DFT results

An isolated sheet of Hf2TaSe6 in C2/m (layer count 1) was studied in HSE06+D3(BJ), where its theoretical band gap equals 0.00 eV.

Within HSE, a (0001) film of Au2In3 (about 13 Å thick) is found to have a theoretical band gap of 0.00 eV.

A (111) slab of MoZn3 in Pm-3m (11.0-Å-thick slab) was studied in GGA-PBEsol, where its theoretical band gap equals 0.00 eV.

α-SnO in P4/nmm was studied in DFT-LDA (remark: doubtful: the gap is so narrow that the bands may be crossed or inverted), where its theoretical band gap equals 0.02 eV. In experiments on it, the band gap is 0.7 eV.

A (001) slab of K2NbCl2Br4 in C2/m (5.9-Å-thick slab) was studied in TM, where its theoretical band gap equals 0.00 eV.

Within GGA-PBEsol, a (100) slab of AuAsTe in C2/m (11.5-Å-thick slab) is found to have a theoretical band gap of 0.00 eV.

Within r2SCAN+rVV10, a (100) slab of Pb4SnS5 in I4/m (13.9-Å-thick slab) is found to have a theoretical band gap of 0.36 eV. Experiment gives bulk Pb0.8Sn0.2S (alloy, Pnma) a band gap of 1.22 eV (295 K, diffuse reflectance).

A (100) slab of In2GaAl2As5 in C2 (9.2-Å-thick slab) was studied in HSE, where its theoretical band gap equals 1.44 eV.

Within PBEsol+DMFT, a (10-11) slab of Ag2Cr2TiSe6 in P-31m (8.3-Å-thick slab) is found to have a theoretical band gap of 0.00 eV.

The (001) surface of scheelite-type ScVO4 in I41/a (5.3 Å film) was studied in DFT-LDA, where its theoretical band gap equals 3.00 eV. As measured, bulk ScVO4 (I41/amd) has an optical gap of 3.49 eV (77 K, lowest band of the luminescence excitation spectrum).

Within HSE, a (110) slab of Ag2HgGeS2Te2 in Fmm2 (12.0-Å-thick slab) is found to have a theoretical band gap of 1.84 eV.

TiPd in P4/mmm was studied in HISS, where its theoretical band gap equals 0.00 eV.

Within HSE, a (10-11) slab of Mg6Pt2Ag in P-3m1 (3.6-Å-thick slab) is found to have a theoretical band gap of 0.00 eV.

An isolated sheet of 2H-TaS2 (4-layer-thick film) was studied in r²SCAN, where its theoretical band gap equals 0.00 eV.

The (100) surface of CoPt3Ni2 in C2/m (6.5 Å film) was studied in GGA-PBEsol, where its theoretical band gap equals 0.00 eV.

An isolated sheet of WMoS2Se2 in P2/m (layer count 1) was studied in r2SCAN+D3(BJ), where its theoretical band gap equals 1.73 eV. In experiments on WMoS2Se2 (alloy, P63/mmc), the optical gap is 1.74 eV (nanostructure, UV-Vis absorbance).